First-principles data

vdW-DF2 run on γ-Ni2SiO4 finished: cell volume per atom = 10 A^3/atom; vs experiment: volume = 9.30 Å³/atom (293 K, diffraction)